DFT results

rhombohedral In3GaAl3P7 (space group R3m)
functional: HSE
lattice constant a: 3.994 angstrom
cell parameter along the c axis: 68.66 angstrom
ρ_calc: 3.738 g/cc
average nearest-neighbor distance: 2.409 angstrom
shortest P nearest-neighbour distance: 2.356 angstrom
maximum first-shell P–neighbour separation r_max: 2.555 angstrom

monoclinic AuZn5 (space group P21/m)
functional: r²SCAN
lattice constant a: 3.923 angstrom
lattice constant b: 8.008 angstrom
cell parameter along the c axis: 5.742 angstrom
ρ_calc: 9.702 g/cc
average nearest-neighbor distance: 2.634 angstrom
conventional-cell β: 96.16 degrees

monoclinic SO3 (sulfur trioxide) (space group P21/c), under uniaxial strain of +1% in the [001] direction
functional: r²SCAN+D3(BJ)
lattice constant a: 6.024 angstrom
lattice constant b: 4.037 angstrom
cell parameter along the c axis: 8.908 angstrom
ρ_calc: 2.612 g/cc
average nearest-neighbor distance: 1.458 angstrom
shortest S nearest-neighbour distance: 1.401 angstrom
measured: SO3 (P21/c): a = 6.2, b = 4.06, c = 9.31 Å (X-ray diffraction, on the paper's own axes); unstrained SO3 (asbestos-like form, P21/c): density 2.42 g/cm³

rhombohedral ordered SnSi2.5Ge1.5C2 (space group R3m), pressure: 1.5 GPa
functional: r²SCAN+rVV10
lattice constant a: 3.180 angstrom
cell parameter along the c axis: 77.29 angstrom
ρ_calc: 4.738 g/cc
average nearest-neighbor distance: 2.091 angstrom
shortest Si nearest-neighbour distance: 1.795 angstrom
maximum first-shell Si–neighbour separation r_max: 2.476 angstrom

tetragonal FeCo2Sn (space group P4/mmm)
functional: GGA-PBEsol
lattice constant a: 4.058 angstrom
cell parameter along the c axis: 3.125 angstrom
ρ_calc: 9.434 g/cc
average nearest-neighbor distance: 2.561 angstrom
shortest Fe nearest-neighbour distance: 2.561 angstrom
maximum first-shell Fe–neighbour separation r_max: 3.125 angstrom

cubic barium stannate, pressure: 2 GPa
functional: r²SCAN
lattice constant a: 4.119 angstrom
ρ_calc: 7.226 g/cc
average nearest-neighbor distance: 2.230 angstrom
average distance from the Sn site to its 6 nearest neighbors: 2.059 angstrom
measured: BaSnO3 (cubic, Pm-3m) at ambient pressure: a = 4.117 Å, density 7.24 g/cm³ (298 K)

hexagonal ordered Mg0.875Zn0.125 (space group P-6m2), under uniaxial strain of -0.5% in the [1-100] direction
functional: GGA-PBEsol
lattice constant a: 6.205 angstrom
cell parameter along the c axis: 5.031 angstrom
ρ_calc: 2.325 g/cc
average nearest-neighbor distance: 3.066 angstrom
shortest Mg nearest-neighbour distance: 3.037 angstrom
maximum first-shell Mg–neighbour separation r_max: 3.187 angstrom

tetragonal LaIrAl6 (space group P4/mmm)
functional: GGA-PBEsol
lattice constant a: 4.272 angstrom
cell parameter along the c axis: 8.395 angstrom
ρ_calc: 5.342 g/cc
average nearest-neighbor distance: 2.611 angstrom

tetragonal Cd4SnSe5 (space group I4/mmm), under uniaxial strain of +0.75% in the [110] direction
functional: r²SCAN
lattice constant a: 4.085 angstrom
cell parameter along the c axis: 28.63 angstrom
ρ_calc: 6.695 g/cc
average nearest-neighbor distance: 2.827 angstrom
shortest Cd nearest-neighbour distance: 2.809 angstrom
maximum first-shell Cd–neighbour separation r_max: 2.935 angstrom

W5Co (space group Cmmm), -2.25% uniaxial strain along [100]
functional: GGA-PBEsol
lattice constant a: 4.253 angstrom
lattice constant b: 13.05 angstrom
cell parameter along the c axis: 3.201 angstrom
ρ_calc: 18.29 g/cc
average nearest-neighbor distance: 2.660 angstrom
shortest Co nearest-neighbour distance: 2.661 angstrom

trigonal TaW3SSe7 (space group P3m1)
functional: r²SCAN+D3(BJ)
lattice constant a: 3.320 angstrom
cell parameter along the c axis: 25.85 angstrom
ρ_calc: 8.864 g/cc
average nearest-neighbor distance: 2.525 angstrom
shortest Ta nearest-neighbour distance: 2.564 angstrom
maximum first-shell Ta–neighbour separation r_max: 2.565 angstrom

monoclinic BaAg2GeS3Se (space group P21)
functional: HSE
lattice constant a: 7.138 angstrom
lattice constant b: 6.809 angstrom
cell parameter along the c axis: 8.191 angstrom
ρ_calc: 5.013 g/cc
average nearest-neighbor distance: 2.432 angstrom
conventional-cell β: 90.61 degrees